Computed values

## Ba7TiW8O32 (I-4), (105) surface
r²SCAN results
remark: perhaps lowered by a distortion
surface energy γ: 0.51 J/m²

## Bi3O2Sr7 (I4/mmm)
r²SCAN+rVV10 results
bulk elastic modulus: 40 GPa

## CdCu2SSnTe3 (Cm)
r²SCAN results
volumetric mass density: 5.79 g/cm³
signed distance to the hull of all other phases (positive above): 32 meV/atom
atomization energy per atom: 3.04 eV/atom

## 1T-TiTe2 (P-3m1)
r²SCAN+D4 results
area-normalized exfoliation energy: 17.9 meV/Å²

## rock-salt PbTe (Fm-3m)
r²SCAN+rVV10 results
G: 28 GPa
modulus of elasticity: 69 GPa
experiment: shear modulus = 23.1 GPa, Young's modulus = 54.1 GPa (300 K, ultrasonic pulse-echo)

## ordered Ba0.5Sr0.5Hf0.5Zr0.5O3(211) surface (F-43m)
r²SCAN results
surface energy γ: 1.52 J/m²

## CoSc2 (I4/mcm)
r²SCAN+rVV10 results
maximum atomic magnetic moment μ_max: 0.83 μ_B
Js: 0.00 T
spin polarization ratio at the Fermi energy (absolute value): 0.00 %

## CoFe2Ge (Pmmn)
r²SCAN results
volumetric mass density: 8.34 g/cm³
signed distance to the hull of all other phases (positive above): 109 meV/atom
atomization energy per atom: 4.52 eV/atom
DOS at the Fermi level: 0.53 per eV per atom

## Li2IrGa (F-43m), neutral Ga vacancy
r²SCAN results
change in net spin moment caused by a single vacancy: 0.00 μ_B

## PbPtTe (P213)
r²SCAN+rVV10 results
net magnetization: 0.00 μB per atom

## Ba2SiSe2S2 (P21/m)
r²SCAN results
net magnetization: 0.00 μB per atom

## Al2Au2Tb(112) surface (P4/nmm)
r²SCAN results
surface energy γ: 1.24 J/m²

## RuTh3 (Cmcm)
r²SCAN results
G: 35 GPa
modulus of elasticity: 91 GPa

## GePd7(110) surface (Fm-3m)
r²SCAN results
surface energy γ: 1.62 J/m²

## AgKO (I4/mmm)
r²SCAN results
cell volume per atom: 22.0 Å³ per atom
experiment: volume = 22.40 Å³/atom (diffraction)

## AsInTe3 (P21/c)
r²SCAN+rVV10 results
G: 7 GPa
modulus of elasticity: 20 GPa

## Ni32Si32B (R3), no spin
r²SCAN results
cell volume per atom: 11.1 Å³ per atom

## Be4V(114) surface (I4/mmm)
r²SCAN results
WF: 4.66 eV

## BaGa2As2 (P21/c)
r²SCAN+rVV10 results
equilibrium crystal shape (ECS) elongation: 1.02
particle flatness (Wulff model): 1.245
surface area fraction of the dominant form on the equilibrium crystal shape: 53 %
average surface energy of the equilibrium crystal shape: 0.64 J/m²
E_f of a 5 nm nanoparticle: -0.675 eV/atom
sphericity of the equilibrium crystal shape: 0.87

## Sc2ZrN3 (P2/m)
r²SCAN+rVV10 results
remark: 100% if the elements aren't told apart
surface area fraction of the dominant form on the equilibrium crystal shape: 33 %

## Al2C3N6 (R-3c)
G₀W₀@r²SCAN results
calculated G0W0 band gap: 5.55 eV

## La16O16RuS8Se3(023) surface (Cm)
r²SCAN results
surface energy γ: 0.73 J/m²

## Sr3Ga2O6 (P1)
r²SCAN0 results
formation enthalpy: -2.65 eV/atom

## O20Sn7Ti3 (Cmmm)
r²SCAN+rVV10 results
formation enthalpy: -2.35 eV/atom